DFT results

Compound  Symmetry  Case  Method  Calculated VBM–CBM gap [eV]  expt.
Ag1 Au1 Bi1 K4 Sb1  Cm  -  HSE06@PBE  1.56  -
BiTeCl  P63mc  sheet, 1 layer  r2SCAN+D3(BJ)  2.22  bulk BiTeCl (polar hexagonal layered, P63mc): band gap = 0.7 eV (optical spectroscopy)
Hf2 S5 Se3 Zr2  -  free-standing 2D crystal  HSE06@PBE  1.69  -
rock-salt ZnO  Fm-3m  (001) surface, 4.3 Å film  HSE06@PBE  2.37  bulk ZnO (phase not stated): band gap = 3.2 eV (near room temperature)
WMo3S6Te2  Pm  -  GW (G₀W₀@PBE)  0.67  -
Hf1 O4 Zr1  P2/c  (0 0 1) surface plane, 5.3-Å-thick slab  HSE06@PBE  5.53  -
Al2 Ca1 Ge2  P-3m1  -  PBEsol  0.00  -
rutile-type MoO2  -  (0 0 1) surface plane, 6.7-Å-thick slab  r2SCAN  0.00  -